wurtzite InN (P63mc) (-1% uniaxial strain along [0001]) was studied in GFN1-xTB (tight binding), where its strain energy equals 0.545 meV atom⁻¹ and its uniaxial stress σ (positive in tension) equals -1.013 GPa.
Within PBEsol, Ge$_3$C (P$\bar{4}$m2, #115) is found to have a stiffness matrix element C33 of 182.8 GPa, a stiffness matrix element C44 of 83.65 GPa, a Poisson's ratio from the Hill-averaged bulk and shear moduli of 0.238, an empirically estimated Vickers hardness of 9.725 GPa, a longitudinal sound velocity v$_l$ (polycrystalline) of 5.750 km/s and an isotropic aggregate V$_S$ of 3.370 km/s.
NbCo2Al (P4/mmm) (on the lattice of NbRu2Al) was studied in WC, where its electronic DOS in a window of about ±0.2 eV centered on the Fermi energy equals 0.610 states/eV per atom, its average v$_F$ equals 2.714 10⁵ m/s, its degree of spin polarisation around E$_F$ equals 68.62 % and its largest local magnetic moment (spin contribution) equals 1.025 Bohr magnetons. Experimentally, unstrained NbCo2Al (Fm-3m) has an ordered moment of 0.67 μB (for Co).
tetragonal lithium indate was studied in r2SCAN, where its enthalpy of formation equals -1.99 eV atom⁻¹.
wurtzite CdSe (P63mc) (at 0.5 GPa) was studied in PBE0, where its calculated lowest direct bandgap equals 2.080 eV. Experiment gives CdSe (P63mc) at ambient pressure a band gap of 1.7 eV (bulk).
rock-salt strontium monoselenide (Fm$\bar{3}$m, #225) (at 2 GPa) was studied in GW (G0W0@PBE), where its calculated band-gap energy equals 3.34 eV. When SrSe (NaCl type, Fm-3m) at ambient pressure is measured, the band gap is 3.81 eV (single crystal, 2 K, indirect, X conduction band to Gamma valence band).
BeO (Fm-3m) was studied in PBEsol, where its calculated lowest direct bandgap equals 8.755 eV. When BeO (P63mc) is measured, the band gap is 10.4 eV.
Within PBEsol, InAuPdCu (P3m1, #156) (in the InAuPdSn lattice) is found to have an intrinsic resistivity at 300 K of 16.0 micro-ohm cm.
B$_2$NP (I$\bar{4}$2d, #122) was studied in PBEsol, where its K$_0$ equals 243 GPa.
Within PBEsol, CaAuSb (F$\bar{4}$3m, #216) (remark: without LO-TO splitting) is found to have a maximum zone-center phonon frequency (no LO-TO splitting) of 198 cm-1.
Within optB88-vdW, otavite (cadmium(II) carbonate) (-0.75% [0001] uniaxial strain) is found to have a strain energy of 0.122 meV atom⁻¹ and a uniaxial stress σ (positive in tension) of -0.449 GPa.
Within GLLB-SC, zinc-blende gallium monophosphide (F$\bar{4}$3m, #216) is found to have a directionally averaged hole effective mass (harmonic mean) of 0.242 m_e. As measured, it has a hole mass of 0.67 m_e (300 K).
NaInO$_2$ (sodium indate) (R$\bar{3}$m, #166) was studied in PBEsol (remark: without LO-TO splitting), where its maximum zone-center phonon frequency (no LO-TO splitting) equals 474 cm-1.
Within PBEsol, SbAuPdSn (P3m1, #156) (remark: without LO-TO splitting) is found to have a maximum zone-center phonon frequency (no LO-TO splitting) of 187 cm-1.
MgCN$_2$ (magnesium carbodiimide) (R$\bar{3}$m, #166) was studied in LDA, where its directionally averaged hole effective mass (harmonic mean) equals 1.263 m_e.
Within PBEsol, B2 HfRu (Pm$\bar{3}$m, #221) is found to have an average distance an electron travels between collisions at 300 K of 47.38 nm.